Computed values

[HSE06+D3(BJ)] YOI (R-3m), +2.4% biaxial strain in the (0001) plane, other dimensions held: calculated energy band gap = 3.46 eV
[r2SCAN meta-GGA] zircon-type lutetium orthovanadate: calculated energy band gap = 3.29 eV; vs measured: band gap = 3.87 eV (luminescence excitation spectra)
[HSE06 hybrid DFT] HfPbN2O8 (P-3): calculated energy band gap = 5.46 eV
[r2SCAN meta-GGA] Zn3P2O8 (Cmce): calculated energy band gap = 3.90 eV